According to PBEsol, TaRuIrCo (Pmmm) has a volume per atom of 13.6 Å3/atom.
At the r2SCAN level, monoclinic ordered CsGeCl1.5Br1.5 (Cm, #8) shows a computed minimum direct band gap of 1.589 eV.
According to PET-MAD-S 1.6 (machine-learned potential), trigonal GaIn2N2Sb (P3m1, #156) (remark: without LO-TO splitting) has an ω_max(Γ) of 675 cm^-1.
According to PBEsol, rhombohedral ordered Cd0.5Hg0.5S (R3m, #160) has a volume per atom of 25.1 Å3/atom.
According to PBEsol, rhombohedral InF3 (indium(III) fluoride) (R-3c, #167) (at 15 GPa) has a computed minimum direct band gap of 4.326 eV. When InF3 (R-3c) at ambient pressure is measured, the band gap is 8.2 eV.
According to LDA, tetragonal MgKCsS2 (P-4m2, #115) has a volume per atom of 29.3 Å3/atom.
At the RPBE level, CoNiGeSi (Pm) (-0.8% uniaxial strain along [100]) shows a N(E) within ~0.2 eV of EF of 0.392 states/eV per atom, an energy relative to the unstrained structure of 0.256 meV atom⁻¹ and a stress along the uniaxial loading direction (positive for tension) of -0.784 GPa.
According to PW91, TiTa2NbN4 (P2/m) has a volume per atom of 10.6 Å3/atom.
According to PBE, tetragonal Cu2AgCo (P4/mmm, #123) (at 7.5 GPa) has a volume per atom of 12.6 Å3/atom.
According to PBE, tetragonal HfSiGe2 (P-4m2, #115) has a formation energy per atom of 0.38 eV/atom.
According to PBEsol, Co5Ge2Si3 (C2/m) (+1.5% biaxial strain in the (001) plane, other dimensions held) has a magnetic moment per atom of 0.19 μB/atom.
According to PBEsol, monoclinic ordered In0.5Ga0.5As (Cm, #8) (-1% biaxial strain in the (001) plane) has a maximum first-shell In–neighbour separation r_max of 2.651 Å and a lattice strain perpendicular to the (001) planes of 0.630 %.
According to SCAN, MoAlGe (P3212) (+2.4% biaxial strain in the (0001) plane) has a volume per atom of 15.3 Å3/atom.
At the LDA level, hexagonal ReC2 (P63/mmc, #194) (on the lattice of ReB2) shows a N(E) within ~0.2 eV of EF of 0.573 states/eV per atom.
At the r2SCAN level, 2H delafossite cuprous aluminate (-1.2% biaxial strain in the (0001) plane) shows a volume per atom of 9.7 Å3/atom. As measured, unstrained CuAlO2 (P63/mmc) has a volume of 9.99 Å³/atom (diffraction).
At the PBE level, hexagonal HgKSb (P63/mmc, #194) (-4.5% uniaxial strain along [1-100]) shows a computed E_gap of 0.00 eV. Experiment gives HgKSb (P63/mmc) a band gap of 0.2 eV (roughly, an indirect gap, at 10 K, by angle-resolved photoemission, on a single crystal).
According to PBEsol, tetragonal ordered W0.75Mo0.25O3 (P4/mmm, #123) has a formation energy per atom of -2.13 eV/atom.
According to PBE, monoclinic Bi4Pt4Y3La (Cm, #8) (remark: doubtful: it includes the strain energy of another functional's geometry) has a formation energy per atom of -0.98 eV/atom.
According to PET-OMat-S (machine-learned potential), trigonal Al2Ga (P-3m1, #164) (+1.2% biaxial strain in the (0001) plane) has a lowest zone-center optical phonon frequency (negative if imaginary) of 69.91 cm^-1.
According to PBEsol, trigonal PbSi2CGe2 (P3m1, #156) (remark: doubtful: it includes the strain energy of another functional's geometry) has a formation energy per atom of 0.55 eV/atom.
At the PBE+D3(BJ) level, trigonal ordered In0.75Ga0.25Se0.5S0.5 (P3m1, #156) shows a CBM effective mass of 0.11 m_e.
At the LDA level, tetragonal ordered Mg0.5Zn0.5SiAs2 (I-4, #82) (-3.6% uniaxial strain along [110]) shows a computed E_gap of 0.97 eV.
According to PBE0, tetragonal V6Na3N11 (P4bm, #100) has a computed minimum direct band gap of 2.782 eV.
According to PBEsol, β-manganese monoboride (+1.5% biaxial strain in the (001) plane) has a volume per atom of 8.3 Å3/atom. Experiment gives unstrained MnB (Pnma) a volume of 8.58 Å³/atom (diffraction).